DFT results

[PBEsol] ordered Ge0.5SiSn0.5C (space group No. 44): density of states within about 0.2 eV of the Fermi level = 0.252 states/eV per atom
[PBE] MoTaS4, freestanding sheet, +3% equibiaxial in-plane strain: density of states within about 0.2 eV of the Fermi level = 0.406 states/eV per atom, energy relative to the unstrained cell = 25.09 meV/atom, mean in-plane stress, positive in tension = 4.136 N/m
[HSE06@PBE] Ge4NH4Cl, freestanding sheet: calculated band gap = 2.09 eV
[WC] Si3C5 (space group P-43m), -2.25% biaxial strain in the (001) plane, other dimensions held: lowest optical phonon at the zone centre (negative if imaginary) = 378.1 cm⁻¹
[MACE-MPA-0 (machine-learned potential)] KLiNb2O6 (space group R3) (remark: without LO-TO splitting): highest zone-center phonon frequency = 864 cm⁻¹
[PBE] GaIn2Al3Se6Te3, freestanding sheet (remark: doubtful): ionization potential = 5.27 eV
[LDA] wurtzite AlSb (space group No. 186), biaxial ε∥ = -0.75%, (0001) plane: calculated smallest direct gap = 1.024 eV [experiment: unstrained AlSb (F-43m): smallest direct gap = 2.22 eV]
[PBE] zincblende BiGa (remark: without LO-TO splitting): highest zone-center phonon frequency = 172 cm⁻¹
[PBEsol] LuLaO3 (space group No. 156), biaxial ε∥ = +0.75%, (0001) plane: lattice constant a = 3.757 Å, lattice constant c = 5.805 Å, density = 8.469 g/cm³, mean distance to the nearest neighbour = 2.257 Å, shortest distance from Lu to its first shell of neighbours = 2.108 Å, longest distance from Lu to its first shell of neighbours = 2.197 Å
[MACE-MPA-0 (machine-learned potential)] TiLi4CO6 (space group No. 5), biaxial ε∥ = -3%, (001) plane: volume = 10.2 Å³ per atom
[vdW-DF-cx] Nb2WIrO8 (space group Cmm2) (remark: doubtful: it includes the strain energy of another functional's geometry): formation energy = -2.13 eV per atom
[PBEsol] TaAlSr2O6 (space group No. 123), uniaxial [100] strain of +0.5%: energy relative to the unstrained cell = 0.258 meV/atom, uniaxial stress, positive in tension = 1.653 GPa